orthorhombic Li2BrCl (space group Imma) was studied in revPBE+D3(BJ) (remark: doubtful: it includes the strain energy of another functional's geometry), where its formation energy per atom equals -1.90 eV/atom.

As measured, unstrained AlP (F-43m) has a zone-centre TO phonon of 54.6 meV (300 K). Within GFN1-xTB (tight binding), cubic AlP (-1% (110) biaxial strain) (remark: without LO-TO splitting) is found to have a highest Γ-point phonon frequency of 383 cm⁻¹.

Sn7Ge3Pb2 (space group P3m1) was studied in TPSS (remark: doubtful: it includes the strain energy of another functional's geometry), where its formation energy per atom equals 0.11 eV/atom.

trigonal MgZn5O6 (space group P3m1) was studied in HSE06@PBE, where its theoretical minimum direct band gap equals 2.802 eV.

Within MACE-MPA-0 (machine-learned potential), tetragonal Co2Pd3Si10 (space group I4/mmm) is found to have a formation energy per atom of -0.30 eV/atom.

GeMn2O4 (space group Fd-3m) was studied in PBE (remark: not the ground state), where its largest local spin magnetic moment μ_spin equals 4.087 μB.

Within PET-OMat-S (machine-learned potential), tetragonal MnPt4Ni3 (space group P4mm) is found to have an atomic volume of 13.7 Å3/atom.

La2YLuO6 (space group Pm) (on the lattice of La2YScO6) was studied in PBE, where its theoretical minimum direct band gap equals 3.340 eV.

Within PET-OMat-S (machine-learned potential), tetragonal WNbC2 (space group P4/mmm) (in the unit cell of TaNbC2) is found to have a Hill shear modulus of 147.6 GPa, an aggregate Young's modulus Y (VRH) of 373.9 GPa, a stiffness matrix element C11 of 458.7 GPa, a stiffness matrix element C12 of 215.3 GPa, a stiffness matrix element C13 of 133.3 GPa and a stiffness matrix element C33 of 523.7 GPa.

When SiSe2 (phase not stated) is measured, the density is 3.665 g/cm³. hexagonal SiSe2 (space group P6_3/mmc) was studied in PBE, where its density ρ equals 2.014 g/cm3, its average nearest-neighbour interatomic distance equals 2.318 angstrom, its unit-cell edge length a equals 7.566 angstrom, its lattice parameter c equals 12.37 angstrom and its average of the 2 shortest interatomic distances from the Se site equals 2.318 angstrom.

Within MACE-MPA-0 (machine-learned potential), tetragonal MgHg4S5 (space group I-4m2) (in the unit cell of CdHg4S5) is found to have a B_0 of 44 GPa.

rhombohedral ReSSe (space group R3m) (in the unit cell of HfSSe) was studied in rev-vdW-DF2, where its B_0 equals 20 GPa.

Experimentally, unstrained Ni (Fm-3m) has an ordered moment of 0.6 μB (for Ni, reduced to saturation at 0 K). Within revPBE, hcp Ni (space group P6_3/mmc) (+1.5% (0001) biaxial strain) is found to have a density of electronic states g(E) within roughly 0.2 eV on either side of the Fermi level of 2.152 states/eV per atom, a spin polarization around the Fermi energy of -84.07 %, a largest local spin magnetic moment μ_spin of 0.663 μB, an energy difference ΔE with respect to the unstrained lattice of 4.016 meV/atom and a mean in-plane stress σ_∥ (positive = tensile) of 4.475 GPa.

ilmenite-type MnSnO3 (space group R-3) was studied in r2SCAN (remark: not the ground state), where its largest local spin magnetic moment μ_spin equals 4.529 μB.

Ga2PSb (space group R3m) (+0.5% biaxial strain in the (0001) plane) was studied in PBE, where its density of electronic states g(E) within roughly 0.2 eV on either side of the Fermi level equals 0.050 states/eV per atom, its energy difference ΔE with respect to the unstrained lattice equals 0.399 meV/atom and its mean in-plane stress σ_∥ (positive = tensile) equals 0.622 GPa.

In the lab, unstrained SiO2 (P3221) shows a volume of 12.55 Å³/atom (diffraction). Within BKS (force field), orthorhombic SiO2 (space group Fddd) (+0.5% (001) biaxial strain) is found to have an atomic volume of 13.8 Å3/atom.

Within PBE, orthorhombic NbAg (space group Pmma) is found to have a density of electronic states g(E) within roughly 0.2 eV on either side of the Fermi level of 0.649 states/eV per atom and a mean carrier speed at the Fermi energy of 4.393 10⁵ m/s.

TiNbVN3 (space group C2/c) was studied in PBE, where its formation energy per atom equals -1.21 eV/atom.

rhombohedral In2Ga3N5 (space group R3m) (+1% (0001) biaxial strain) was studied in PBEsol, where its energy difference ΔE with respect to the unstrained lattice equals 2.609 meV/atom and its mean in-plane stress σ_∥ (positive = tensile) equals 3.203 GPa.

hexagonal Cs2VGe3O9 (space group P6_3/m) was studied in r2SCAN, where its total magnetic moment per atom equals 0.00 μB/atom.

Within PBE, rhombohedral Zr2V3N5 (space group R-3m) (in the unit cell of Zr2Nb3N5) (remark: doubtful) is found to have an average nearest-neighbour interatomic distance of 2.229 angstrom and an average of the 6 shortest interatomic distances from the V site of 2.200 angstrom.

Within PBEsol, cubic Sc3AlN4 (space group Pm-3m) is found to have a B_0 of 218 GPa.

Within PBE+D3, triclinic Cs2BiSbO4 (space group P1) is found to have a conduction-band effective mass of 1.04 mₑ.

hexagonal AuSn (space group P6_3/mmc) (in the unit cell of PtSn) was studied in PBEsol (remark: without LO-TO splitting), where its highest Γ-point phonon frequency equals 193 cm⁻¹.